| formula | symmetry | system | functional | remark | result | measured |
|---|---|---|---|---|---|---|
| Ti2NiPt | P4mm | - | DFT-PBEsol | - | ΔEf -0.6 eV per atom | - |
| tetradymite-type Bi₂SeTe₂ | - | under uniaxial strain of +1.5% in the [11̄00] direction | PBE0 | - | calculated direct gap Eg,dir 1.110 eV | unstrained Bi2SeTe2 (tetradymite, rhombohedral, R-3m): band gap = 0.26 eV (powder, 300 K, diffuse reflectance FT-IR) |
| tetragonal HfSbTi₂ | P4/mmm, tetragonal | - | MACE-MPA-0 (machine-learned potential) | - | compression modulus 121 GPa | - |
| Ruddlesden-Popper Ba2ZrO4 | I4/mmm | -3% biaxial strain in the (001) plane | DFT-PBEsol | without LO-TO splitting | top zone-centre optical mode 625 cm⁻¹ | - |
| LaLu5Bi2O6 | Cm | - | DFT-r2SCAN | - | cell volume per atom 18 Å³ per atom | - |
| Al2PAs | P-4m2 | - | GLLB-SC | - | calculated direct gap Eg,dir 2.467 eV | - |
| rhombohedral CuK₄RbSb₂ | R3̄m, rhombohedral | - | DFT-PBEsol | doubtful | mean high-frequency relative permittivity 6.767; static refractive index n(0) averaged over directions 2.601 | - |
| tetragonal Ba₄PSi | P4/mmm, tetragonal | - | DFT-r2SCAN | - | ρλ along the c-axis 40.12 10⁻¹⁶ Ω m² | - |
| tetragonal CdHf₁₀Zn | I4/mmm, tetragonal | - | DFT-r2SCAN | - | crystal density 12.61 g cm⁻³; nearest-neighbor distance averaged over all atoms 3.066 Å; lattice parameter along the a axis 4.487 Å; lattice parameter c 25.66 Å; average distance from Zn to its 12 nearest neighbors 3.059 Å; average distance from Cd to its 12 nearest neighbors 3.059 Å | - |
| SrCuPF | P4/nmm | on the lattice of SrCuAsF | DFT-PBEsol | without LO-TO splitting | top zone-centre optical mode 287 cm⁻¹ | - |
| HfZrSnS6 | Cm | +2% biaxial strain in the (001) plane | GW (G0W0@r²SCAN) | - | calculated direct gap Eg,dir 2.010 eV | - |
| monoclinic Hg₂SSe₂Zn | Cm, monoclinic | - | DFT-PBEsol | - | highest Γ-point phonon frequency of the simulation cell 267.3 cm⁻¹ | - |
| AlNb2W3 | P2/m | - | HSEsol | - | cell volume per atom 16 Å³ per atom | - |
| tetragonal Al₅GaP₆ | P4̄m2, tetragonal | at 4 gigapascals | DFT-r2SCAN | - | cell volume per atom 20 Å³ per atom | - |
| rhombohedral BaCuInSn | R3m, rhombohedral | cell parameters taken from BaPdInSn | DFT-r2SCAN | - | calculated VBM–CBM gap 0.0 eV | - |
| Mg2Zn2S3Te | Amm2 | - | DFT-HSE06 | - | lattice parameter along the a axis 4.030 Å; lattice parameter b 8.147 Å; lattice parameter c 11.50 Å; crystal density 3.546 g cm⁻³; nearest-neighbor distance averaged over all atoms 2.435 Å; min. S–1NN distance 2.385 Å | - |